Computed values

compound  symmetry  case  functional  remark  result  expt.
Sr3FeIr2O9  Cmcm, #63  -  PBE+U  -  largest local magnetic moment (spin contribution) 4.240 μ_B  -
α-quartz SiO2  -  -1% (0001) biaxial strain  LAK  -  computed smallest direct gap 6.914 eV  unstrained SiO2 (P42/mnm): optical gap = 8.75 eV (single crystal, 290 K, optical absorption threshold)
fluorite CaF2  -  -  DFT-PBEsol  -  mean electronic dielectric constant ε∞ 2.281; polarization-averaged long-wavelength refractive index 1.510; optical birefringence (extraordinary minus ordinary) 0.000  electronic permittivity = 2.05, refractive index = 1.433 (powder, at 589 nm, grain immersion); CaF2 (Fm-3m): size of the birefringence = 0.0025 (evaporated film, from columnar microstructure, optic axis normal to film)
GeO2  I-4m2, #119  -  DFT-PBE  doubtful  mean nearest-neighbour (NN) spacing 1.757 Å; average of the 4 shortest interatomic distances from the Ge site 1.759 Å  -
InSb  Immm, #71  -  DFT (LDA)  doubtful: it includes the strain energy of another functional's geometry  formation energy from the elements -0.01 eV/atom  InSb (cubic, F-43m): formation enthalpy = -30.5 kJ/mol (298 K)
InGaAl2O6  R3  -1.6% uniaxial strain along [0001]  DFT-PBE  -  strain energy 2.413 meV atom⁻¹; applied uniaxial stress (σ > 0 for tension) -4.466 GPa  -
half-Heusler HfPdSn  -  -  optB88-vdW  -  isotropic Poisson ratio (VRH) 0.302; longitudinal wave speed cL in a polycrystal 4.331 km s⁻¹; transverse wave speed cT in a polycrystalline solid 2.305 km s⁻¹; θD from elastic constants 274.9 K  -
PbSi5C5Sn  Cm, #8  -  MACE-MPA-0 (machine-learned potential)  -  bulk modulus K 83 GPa  -